Simulation summary

PBE+D3 gives Cu2CdSnO4 (space group C2/m) (-3.6% biaxial strain in the (100) plane) a V/N of 13.8 A^3/atom.
PBEsol gives antifluorite Na₂S (space group Fm-3m, #225) a V/N of 22.9 A^3/atom. As measured, it has a volume of 23.39 Å³/atom (diffraction).
PET-OMAD-S (machine-learned potential) gives Al₄Hf₃C₆ (space group R-3m, #166) ((0001) plane strained biaxially by -2.25%) a V/N of 11.4 A^3/atom.
PET-OMat-S (machine-learned potential) gives Al₇PAs₆ (space group Imm2, #44) a V/N of 23.1 A^3/atom.